Simulation summary

PET-MAD-S 1.6 (machine-learned potential) gives GeWSSe$_{3}$ (Pm, #6) (remark: doubtful: it includes the strain energy of another functional's geometry) a heat of formation of -0.34 eV atom⁻¹.

LAK gives eta-AuSn$_{4}$ (Ccce, #68) (orthorhombic Ccce starting geometry) (remark: doubtful: it includes the strain energy of another functional's geometry) a heat of formation of 0.22 eV atom⁻¹. In experiments on AuSn4 (Aea2), the formation enthalpy is -39.5 kJ/mol (solution calorimetry).

PET-OMat-S (machine-learned potential) gives ordered PbS$_{0.625}$Se$_{0.375}$ (Cm, #8) (Cm chemical order, 50% hetero-pairs) a heat of formation of -0.55 eV atom⁻¹.

AM05 gives Ca$_{2}$Cd$_{3}$Cu$_{2}$ (C2/m, #12) (remark: doubtful: it includes the strain energy of another functional's geometry) a heat of formation of -0.18 eV atom⁻¹.

PET-OMat-S (machine-learned potential) predicts that V$_{9}$Cu (Cmmm, #65) has a heat of formation of 0.01 eV atom⁻¹.

RPA@r2SCAN predicts that PtCu$_{2}$Al$_{3}$ (P-3m1, #164) has a heat of formation of -0.50 eV atom⁻¹.

N12 gives ScIn$_{2}$Al$_{2}$Sb$_{5}$ (R3m, #160) (remark: doubtful: it includes the strain energy of another functional's geometry) a heat of formation of -0.04 eV atom⁻¹.

RPA@r2SCAN gives MoZrNbN$_{2}$ (R3m, #160) a heat of formation of -1.00 eV atom⁻¹.